Simulation summary

With GGA-PBEsol, we obtain for sodium lanthanum titanium oxide (NaLaTi2O6) (P4/mmm) (uniaxially strained by +1.2% along [010]) a volume of 11.7 Å³/atom.

Calculations on TiSi2O6 (C2) with rigid-ion Morse (force field) yield a volume of 14.4 Å³/atom.

With GGA-PBEsol, we obtain for lithium iron cobalt oxide (Li4Fe3CoO8) (R-3m) (uniaxially strained by -0.5% along [0001]) (remark: doubtful) a DOS within ~0.4 eV of EF of 0.494 states/eV per atom.

Calculations on cobalt nickel boride (CoNiB) (Fmmm) with GGA-PBEsol yield a DOS within ~0.2 eV of EF of 0.799 states/eV per atom, a spin polarization near the Fermi level of -16.25 % and a largest on-site spin moment of 0.577 Bohr magnetons.

Calculations on PtCoNi2Ge2Si2 (Pm) with GGA-PBE yield a volume of 13.7 Å³/atom.

With GGA-PBE, we obtain for the Cu-In-Sn compound Cu6InSn (P4/mmm) an E_f of 0.03 eV/atom.

With GGA-PBEsol, we obtain for a sheet of indium gallium selenide (InGaSe2) (+1.6% uniaxial strain along the shortest lattice vector) a calculated minimum direct band gap of 1.710 eV.

With GGA-PBEsol, we obtain for tantalum oxide (Ta2O5) (Pbam) (+3.6% [100]/[010] shear strain) an average nearest-neighbour interatomic distance of 1.864 Å, a minimum first-shell distance around O of 1.816 Å and a longest center-to-vertex distance in the O coordination polyhedron of 2.049 Å.

With GGA-PBE, we obtain for Ga5As2Sb3 (R3m) an E_f of -0.21 eV/atom.

Calculations on yttrium indium nitride (YIn4N5) (I4/m) (biaxially strained by -0.75% in the (001) plane) with r²SCAN yield an a-axis length of 7.349 Å, a c-axis length of 4.808 Å, a theoretical density of 7.907 g/cm³, an average nearest-neighbour interatomic distance of 2.274 Å, a minimum first-shell distance around In of 2.254 Å and a longest center-to-vertex distance in the In coordination polyhedron of 2.405 Å.

Calculations on AuAsSSe (R3m) (under an applied pressure of 3 GPa) with GGA-PBEsol (remark: doubtful) yield a c-axis length of 22.52 Å.

With PBE+D3(BJ), we obtain for indium gallium oxide (In3GaO6) (R3) a volume of 12.3 Å³/atom.

With GGA-PBE, we obtain for calcium lead titanium oxide (CaPbTi2O6) (Amm2) an E_f of -2.72 eV/atom.

Calculations on aluminum molybdenum oxide (Al2MoO6) (P4_2/mnm) with GGA-PBE yield an average electron effective mass of 0.96 m_0.

With GGA-PBE, we obtain for β-cristobalite SiO2 (I-42d) (biaxially strained by -0.5% in the (001) plane) a strain energy Es of 0.251 meV per atom and a ⟨σ∥⟩ (tension positive) of -0.221 GPa.

With MACE-MPA-0 (machine-learned potential), we obtain for a sheet of PbGeS2Se2 an average in-plane Young's modulus Y2D of 35.97 N/m.

Calculations on indium gallium arsenide (In3GaAs4) (Amm2) (under an applied pressure of 6 GPa) with LDA yield a calculated E_gap of 0.00 eV. In experiments on In3GaAs4 (alloy, F-43m) at ambient pressure, the band gap is 0.57 eV (13 K, photoluminescence).

With GFN1-xTB (tight binding), we obtain for Al3P2As (Cm) a volume of 21.4 Å³/atom.

With GGA-PBEsol, we obtain for the Fe-Ga compound FeGa3 (P4_2/mnm) (at the lattice parameters of IrGa3) an average nearest-neighbour interatomic distance of 2.456 Å and a ⟨d⟩ from the Fe site to its 8 NNs of 2.508 Å.

With PET-OMat-S+D3(BJ) (machine-learned potential), we obtain for InGa3Se3S (P3m1) a c44 of 9.24 GPa.

Calculations on Ba2ZrTiO6 (Pmm2) (+1.5% uniaxial strain along [001], other dimensions held) with r²SCAN yield a strain energy Es of 1.767 meV per atom and a longitudinal stress in uniaxial tension (+) or compression (−) of 3.043 GPa.

Calculations on Sr2GaTaO6 (P4/mcc) with HSE06 (remark: doubtful: it includes the strain energy of another functional's geometry) yield an energy relative to the I4/m ordering of 33.16 meV per atom.

With PET-OMAD-S (machine-learned potential), we obtain for GeSi5C6 (P3m1) an E_f of -0.15 eV/atom.

With SevenNet-0 (machine-learned potential), we obtain for barium manganese antimonide (BaMnSb2) (I4/mmm) (under an applied pressure of 4 GPa) a volume of 28.2 Å³/atom. Experiment gives BaMnSb2 (I4/mmm) at ambient pressure a volume of 31.22 Å³/atom (diffraction).

Calculations on the Ta-W compound TaW3 (Cmmm) with GGA-PBEsol yield a VRH Poisson's ratio of 0.305, a polycrystalline P-wave velocity of 4.990 km/s, a transverse acoustic velocity vT in polycrystalline form of 2.643 km/s and a Debye temperature ΘD from the average sound velocity of 348.2 K.

With LDA, we obtain for CoNiCu (P3m1) a net magnetization of 0.74 μB per atom.

Calculations on ErAgOS (I-4m2) with GGA-PBE yield a largest on-site spin moment of 2.772 Bohr magnetons.

With PET-OMat-S (machine-learned potential), we obtain for chromium molybdenum oxide (CrMoO6) (P4/mmm) an incompressibility of 115 GPa.

Calculations on Sc2V2GeSi (P4mm) (uniaxially strained by +2% along [100]) with GGA-PBE yield a calculated E_gap of 0.00 eV.

Calculations on antiperovskite MgCNi3 (biaxially strained by -2.4% in the (001) plane) with GGA-PBEsol yield a volume of 10.4 Å³/atom.

Calculations on vacancy-ordered double perovskite Cs2SnCl6 (biaxially strained by -3% in the (110) plane) with GGA-PBE yield a theoretical density of 3.296 g/cm³, an average nearest-neighbour interatomic distance of 2.746 Å, a minimum first-shell distance around Cs of 3.695 Å, a longest center-to-vertex distance in the Cs coordination polyhedron of 3.907 Å and an out-of-plane strain normal to (110) of 2.690 %.

Calculations on Si2CO2 (I-4m2) with MACE-MPA-0+D3(BJ) (machine-learned potential) (remark: doubtful: it relaxed to a cell whose proportions differ from the given one's by over 8%; without LO-TO splitting) yield a highest-frequency Γ mode without LO–TO splitting of 742 1/cm.